Computed values

cubic LaAgAlTaO6 in F-43m; r2SCAN meta-GGA; K_0 206 GPa
tetragonal Zr2NiSi4SbTe in P4/nmm; r2SCAN meta-GGA; K_0 59 GPa
LaMoSbO6 in P-1; r2SCAN meta-GGA; K_0 84 GPa
hexagonal calcium nickel boride Ca2Ni9B in P6/mmm; r2SCAN meta-GGA; K_0 143 GPa
trigonal CsPbSi2O4Cl in P-3m1; r2SCAN meta-GGA; K_0 29 GPa
rhombohedral cesium lanthanum iridium oxide Cs8LaIr7O24 in R-3m; r2SCAN meta-GGA; K_0 58 GPa
beta-MnS; r2SCAN meta-GGA; K_0 60 GPa [observed: MnS (Fm-3m): bulk modulus = 74 GPa (powder, X-ray diffraction in a diamond anvil cell)]
rhombohedral aluminum chromium oxide AlCrO3 in R3c; r2SCAN meta-GGA; K_0 244 GPa
orthorhombic Mg3TeSe2 in Immm; r²SCAN+rVV10; K_0 61 GPa
rhombohedral lithium tin selenide LiSn4Se8 in R-3m; r2SCAN meta-GGA; K_0 34 GPa
Ca3Pd15Bi2 in P-6m2; r2SCAN meta-GGA; K_0 122 GPa
monoclinic Sc5GeSe5 in C2/m; r2SCAN meta-GGA; K_0 73 GPa
hexagonal yttrium titanium niobium sulfide YTiNb2S6 in P6322; r2SCAN meta-GGA; K_0 83 GPa
trigonal calcium scandium sulfide Ca5ScS6 in P-3m1; r2SCAN meta-GGA; K_0 67 GPa
W2O7 in I-4; r2SCAN meta-GGA; K_0 109 GPa
rhombohedral Mg2HfTi2CN4 in R3m; DFT-LDA; K_0 226 GPa